Calculated properties

crystal, symmetry, case, lab value, functional, remark, result
orthorhombic B3Ni4, -, at T = 300 K, -, r²SCAN, "metallic, and in good metals electrons carry most of the heat; the lattice part leaves out scattering by electrons, so may be too high", lattice thermal conductivity (κl) along [100] 6.9 W/(m K); lattice thermal conductivity along the b axis 9.7 W/(m K); lattice thermal conductivity κl in the c direction 8.1 W/(m K)
Nb3Sb2Te5, I-43m, at 300 K, -, r²SCAN, -, lattice contribution to the thermal conductivity 10 W/(m K); isotopically pure κph 10 W/(m K); lattice thermal conductivity κL for 100 nm grains 4.7 W/(m K); lattice contribution to the thermal diffusivity 6.1 mm²/s; isochoric heat capacity Cv 1.63 MJ/(m³ K); mode-heat-capacity-weighted average anharmonic linewidth as a percentage of frequency 0.46
chalcopyrite copper gallium sulfide, -, at T = 600 K, -, r²SCAN, -, lattice contribution to the thermal conductivity 4.8 W/(m K); isotopically pure κph 4.8 W/(m K); lattice thermal conductivity κL for 100 nm grains 2.6 W/(m K); lattice contribution to the thermal diffusivity 2.2 mm²/s; isochoric heat capacity Cv 2.17 MJ/(m³ K); mode-heat-capacity-weighted average anharmonic linewidth as a percentage of frequency 6.3
BiCa4NTe, Cmcm, at T = 600 K, -, r2SCAN+rVV10, -, lattice contribution to the thermal conductivity 1.7 W/(m K); isotopically pure κph 1.7 W/(m K); lattice thermal conductivity κL for 100 nm grains 1.3 W/(m K); lattice contribution to the thermal diffusivity 1.1 mm²/s; isochoric heat capacity Cv 1.55 MJ/(m³ K); mode-heat-capacity-weighted average anharmonic linewidth as a percentage of frequency 5.1
AlC3Nb4, P63/mmc, at T = 600 K, -, r²SCAN, "metallic, and in good metals electrons carry most of the heat; by r2SCAN, their part is 17 W/(m K) at 300 K; the lattice part leaves out scattering by electrons, so may be too high", lattice contribution to the thermal conductivity 21 W/(m K); isotopically pure κph 21 W/(m K); lattice thermal conductivity κL for 100 nm grains 14 W/(m K); lattice contribution to the thermal diffusivity 6.9 mm²/s; isochoric heat capacity Cv 2.96 MJ/(m³ K); mode-heat-capacity-weighted average anharmonic linewidth as a percentage of frequency 0.51
Ga3K, I-4m2, at T = 600 K, -, r²SCAN, -, lattice thermal conductivity (κl) along [100] 0.73 W/(m K); lattice thermal conductivity along the b axis 0.73 W/(m K); lattice thermal conductivity κl in the c direction 0.78 W/(m K)
SrGa2Te2Se2, Cccm, at 300 K, -, r2SCAN+rVV10, -, lattice thermal conductivity (κl) along [100] 2.5 W/(m K); lattice thermal conductivity along the b axis 1.2 W/(m K); lattice thermal conductivity κl in the c direction 1.1 W/(m K)
CaO2Sr, P4/mmm, at T = 300 K, -, r²SCAN, -, lattice contribution to the thermal conductivity 6.8 W/(m K); isotopically pure κph 6.8 W/(m K); lattice thermal conductivity κL for 100 nm grains 4.3 W/(m K); lattice contribution to the thermal diffusivity 2.9 mm²/s; isochoric heat capacity Cv 2.33 MJ/(m³ K); mode-heat-capacity-weighted average anharmonic linewidth as a percentage of frequency 6.2
r-boron monosulfide, -, at T = 600 K, -, r2SCAN+rVV10, -, lattice contribution to the thermal conductivity 64 W/(m K); isotopically pure κph 67 W/(m K); lattice thermal conductivity κL for 100 nm grains 33 W/(m K); lattice contribution to the thermal diffusivity 24 mm²/s; isochoric heat capacity Cv 2.63 MJ/(m³ K); mode-heat-capacity-weighted average anharmonic linewidth as a percentage of frequency 0.67
CuLaMnSe3, P21/m, at T = 300 K, -, r²SCAN, -, lattice contribution to the thermal conductivity 1.4 W/(m K); isotopically pure κph 1.4 W/(m K); lattice thermal conductivity κL for 100 nm grains 1.1 W/(m K); lattice contribution to the thermal diffusivity 0.77 mm²/s; isochoric heat capacity Cv 1.76 MJ/(m³ K); mode-heat-capacity-weighted average anharmonic linewidth as a percentage of frequency 4.9
tetragonal spinel manganese orthotitanate, -, at T = 300 K, -, r2SCAN+U, -, lattice thermal conductivity (κl) along [100] 7.0 W/(m K); lattice thermal conductivity along the b axis 7.0 W/(m K); lattice thermal conductivity κl in the c direction 7.3 W/(m K)
barium diphosphate, Pnma, at T = 300 K, -, r²SCAN, -, lattice thermal conductivity (κl) along [100] 1.6 W/(m K); lattice thermal conductivity along the b axis 1.5 W/(m K); lattice thermal conductivity κl in the c direction 1.1 W/(m K)
NbO3Sr, Pnma, at T = 600 K, -, r²SCAN, "metallic, and in good metals electrons carry most of the heat; by r2SCAN, their part is 67 W/(m K) at 300 K; the lattice part leaves out scattering by electrons, so may be too high", lattice contribution to the thermal conductivity 2.6 W/(m K); isotopically pure κph 2.6 W/(m K); lattice thermal conductivity κL for 100 nm grains 2.4 W/(m K); lattice contribution to the thermal diffusivity 0.87 mm²/s; isochoric heat capacity Cv 2.98 MJ/(m³ K); mode-heat-capacity-weighted average anharmonic linewidth as a percentage of frequency 5.1
AgS4ScSn, Imma, at T = 300 K, -, r²SCAN, -, lattice thermal conductivity (κl) along [100] 2.2 W/(m K); lattice thermal conductivity along the b axis 2.2 W/(m K); lattice thermal conductivity κl in the c direction 2.1 W/(m K)
chromium diselenide, R3m, at T = 600 K, -, r2SCAN+rVV10, -, lattice thermal conductivity (κl) along [100] 19 W/(m K); lattice thermal conductivity along the b axis 19 W/(m K); lattice thermal conductivity κl in the c direction 1.2 W/(m K)
Cd2OSe, Cmc21, at T = 300 K, -, r²SCAN, -, lattice contribution to the thermal conductivity 1.7 W/(m K); isotopically pure κph 1.8 W/(m K); lattice thermal conductivity κL for 100 nm grains 1.4 W/(m K); lattice contribution to the thermal diffusivity 0.93 mm²/s; isochoric heat capacity Cv 1.87 MJ/(m³ K); mode-heat-capacity-weighted average anharmonic linewidth as a percentage of frequency 3.9
AlMoO9P2, P4/ncc, at T = 300 K, -, r2SCAN+U, -, lattice thermal conductivity (κl) along [100] 1.6 W/(m K); lattice thermal conductivity along the b axis 1.6 W/(m K); lattice thermal conductivity κl in the c direction 1.7 W/(m K)
anatase titanium dioxide, -, at T = 300 K, "TiO2 (anatase, I41/amd): thermal conductivity = 5.7 W/(m K) (300 nm polycrystalline sputtered film, through-thickness, electrical conductivity below 3 S/m, pulsed light heating thermoreflectance)", r²SCAN, -, lattice contribution to the thermal conductivity 9.9 W/(m K); isotopically pure κph 9.9 W/(m K); lattice thermal conductivity κL for 100 nm grains 7.2 W/(m K); lattice contribution to the thermal diffusivity 3.7 mm²/s; isochoric heat capacity Cv 2.69 MJ/(m³ K); mode-heat-capacity-weighted average anharmonic linewidth as a percentage of frequency 3.9
O3-NaScO2, R-3m, at 300 K, -, r²SCAN, -, lattice thermal conductivity (κl) along [100] 15 W/(m K); lattice thermal conductivity along the b axis 15 W/(m K); lattice thermal conductivity κl in the c direction 6.9 W/(m K)
CuCrS2, R3m, at 300 K, "thermal conductivity = 1.1 W/(m K) (polycrystal, 295 K, less the electrons' part, light flash diffusivity with Dulong-Petit heat capacity)", r²SCAN, -, lattice contribution to the thermal conductivity 2.7 W/(m K); isotopically pure κph 2.7 W/(m K); lattice thermal conductivity κL for 100 nm grains 1.8 W/(m K); lattice contribution to the thermal diffusivity 1.2 mm²/s; isochoric heat capacity Cv 2.28 MJ/(m³ K); mode-heat-capacity-weighted average anharmonic linewidth as a percentage of frequency 6.0
ZnNiGaO4, C2/c, at 600 K, -, r2SCAN+U, -, lattice contribution to the thermal conductivity 10 W/(m K); isotopically pure κph 11 W/(m K); lattice thermal conductivity κL for 100 nm grains 6.2 W/(m K); lattice contribution to the thermal diffusivity 2.8 mm²/s; isochoric heat capacity Cv 3.79 MJ/(m³ K); mode-heat-capacity-weighted average anharmonic linewidth as a percentage of frequency 2.8
L12 Fe3Ga, Pm-3m, at 600 K, -, r²SCAN, "metallic, and in good metals electrons carry most of the heat; by PBEsol, their part is 33 W/(m K) at 300 K; the lattice part leaves out scattering by electrons, so may be too high", lattice contribution to the thermal conductivity 9.5 W/(m K); isotopically pure κph 9.6 W/(m K); lattice thermal conductivity κL for 100 nm grains 8.7 W/(m K); lattice contribution to the thermal diffusivity 2.8 mm²/s; isochoric heat capacity Cv 3.36 MJ/(m³ K); mode-heat-capacity-weighted average anharmonic linewidth as a percentage of frequency 1.9
RuAl2, I4/mmm, at 300 K, "RuAl2 (Fddd): thermal conductivity = 13 W/(m K) (polycrystal, 89% dense, 295 K, total conductivity of a poor electrical conductor)", r²SCAN, -, lattice thermal conductivity (κl) along [100] 23 W/(m K); lattice thermal conductivity along the b axis 23 W/(m K); lattice thermal conductivity κl in the c direction 23 W/(m K)
BiIrNiO6, P42nm, at T = 300 K, -, r2SCAN+U, -, lattice thermal conductivity (κl) along [100] 11 W/(m K); lattice thermal conductivity along the b axis 11 W/(m K); lattice thermal conductivity κl in the c direction 12 W/(m K)
La2LiO6V, P-1, at T = 300 K, -, r²SCAN, -, lattice thermal conductivity (κl) along [100] 4.8 W/(m K); lattice thermal conductivity along the b axis 4.6 W/(m K); lattice thermal conductivity κl in the c direction 2.5 W/(m K)
La2HfO5, Pnma, at 300 K, -, r²SCAN, -, lattice thermal conductivity (κl) along [100] 1.3 W/(m K); lattice thermal conductivity along the b axis 2.4 W/(m K); lattice thermal conductivity κl in the c direction 1.6 W/(m K)
CsI3Ni, P63/mmc, at T = 300 K, -, r2SCAN+U+rVV10, -, lattice contribution to the thermal conductivity 0.61 W/(m K); isotopically pure κph 0.61 W/(m K); lattice thermal conductivity κL for 100 nm grains 0.55 W/(m K); lattice contribution to the thermal diffusivity 0.55 mm²/s; isochoric heat capacity Cv 1.10 MJ/(m³ K); mode-heat-capacity-weighted average anharmonic linewidth as a percentage of frequency 5.3
Ba3O9VZr2, C2/m, at T = 300 K, -, r2SCAN+U, -, lattice thermal conductivity (κl) along [100] 5.3 W/(m K); lattice thermal conductivity along the b axis 4.7 W/(m K); lattice thermal conductivity κl in the c direction 5.0 W/(m K)
As3In4P, Pmm2, at T = 600 K, -, r2SCAN+rVV10, -, lattice contribution to the thermal conductivity 11 W/(m K); isotopically pure κph 11 W/(m K); lattice thermal conductivity κL for 100 nm grains 3.9 W/(m K); lattice contribution to the thermal diffusivity 7.1 mm²/s; isochoric heat capacity Cv 1.49 MJ/(m³ K); mode-heat-capacity-weighted average anharmonic linewidth as a percentage of frequency 2.2
PdS2SeSi, C2/m, at T = 300 K, -, r2SCAN+rVV10, -, lattice contribution to the thermal conductivity 14 W/(m K); isotopically pure κph 14 W/(m K); lattice thermal conductivity κL for 100 nm grains 8.0 W/(m K); lattice contribution to the thermal diffusivity 8.2 mm²/s; isochoric heat capacity Cv 1.66 MJ/(m³ K); mode-heat-capacity-weighted average anharmonic linewidth as a percentage of frequency 0.64
GaGeLiO4, R-3, at T = 300 K, -, r²SCAN, -, lattice thermal conductivity (κl) along [100] 6.0 W/(m K); lattice thermal conductivity along the b axis 6.0 W/(m K); lattice thermal conductivity κl in the c direction 8.7 W/(m K)
BiCo2BP2O10, P21/m, at 300 K, -, r2SCAN+U, -, lattice contribution to the thermal conductivity 3.5 W/(m K); isotopically pure κph 3.5 W/(m K); lattice thermal conductivity κL for 100 nm grains 2.4 W/(m K); lattice contribution to the thermal diffusivity 1.4 mm²/s; isochoric heat capacity Cv 2.46 MJ/(m³ K); mode-heat-capacity-weighted average anharmonic linewidth as a percentage of frequency 2.0